First-principles data

Q: What does DFT (PBEsol) give for TaNbSb2 in Imm2 (remark: without LO-TO splitting)?
A: The top zone-centre optical mode is 238 1/cm.

Q: What does PET-OMat-S (machine-learned potential) give for HfNbC2 in P-6m2 (on the lattice of TiNbC2) (remark: without LO-TO splitting)?
A: The top zone-centre optical mode is 708 1/cm.

Task: estimate the rVV10 result for molybdomenite (PbSeO3) (+0.8% (001) biaxial strain) (remark: without LO-TO splitting).
Answer: top zone-centre optical mode 722 1/cm

Q: What does DFT (PBE) give for CuAu-ordered In0.5Ga0.5P in P-4m2 (remark: without LO-TO splitting)?
A: The top zone-centre optical mode is 326 1/cm.
In the lab, In0.5Ga0.5P (alloy, F-43m) shows a highest zone-centre phonon of 372 cm⁻¹ (infrared transmission).

Q: What does PET-OMat-S (machine-learned potential) give for ordered Sc0.4In0.4Ga0.2N in R3m (remark: without LO-TO splitting)?
A: The top zone-centre optical mode is 621 1/cm.

Task: estimate the DFT (PBE) result for half-Heusler MgAuSn in F-43m (at 3 GPa) (remark: without LO-TO splitting).
Answer: top zone-centre optical mode 213 1/cm

Task: estimate the r2SCAN meta-GGA result for ordered Cd0.5Zn0.5S0.5Se0.5 in P3m1 (-0.8% [0001] uniaxial strain) (remark: without LO-TO splitting).
Answer: top zone-centre optical mode 283 1/cm

Q: What does DFT (PBEsol) give for Ga2AlAs2Sb in P3m1 (+1.5% strain along the [11-20] axis, no transverse cell relaxation) (remark: without LO-TO splitting)?
A: The top zone-centre optical mode is 325 1/cm.

Task: estimate the BLYP result for cubic InN (remark: without LO-TO splitting).
Answer: top zone-centre optical mode 407 1/cm
As measured, InN (F-43m) has a highest zone-centre phonon of 457 cm⁻¹ (film, Raman scattering).

Q: What does DFT (PBE) give for ordered Mg0.5Zn0.5Te in P3m1 (remark: without LO-TO splitting)?
A: The top zone-centre optical mode is 250 1/cm.

Q: What does DFT (PBE) give for a two-dimensional crystal of MoSe2 (remark: without LO-TO splitting)?
A: The top zone-centre optical mode is 344 1/cm.

Q: What does DFT (PBEsol) give for TaGa3 in I4/mmm (remark: without LO-TO splitting)?
A: The top zone-centre optical mode is 233 1/cm.